Q: What does PBE give for a sheet of GeBi2Se2Te2?
A: The calculated minimum direct band gap is 0.608 eV.

Task: estimate the HSEsol result for YTaO4 in P-4m2.
Answer: calculated minimum direct band gap 4.191 eV
Experiment gives YTaO4 (C2/c) an optical gap of 5.0 eV (single crystal, absorption edge from Tauc plots of polarized transmittance).

Q: What does r2SCAN give for KLaZr₂O₆ in I4̄2m, #121 (-2.4% biaxial strain in the (001) plane)?
A: The calculated minimum direct band gap is 4.440 eV.

Q: What does PBE0@PBE give for SnSi₂O₆ in C2, #5 (-1.5% uniaxial strain along [100], other dimensions held)?
A: The calculated minimum direct band gap is 6.057 eV.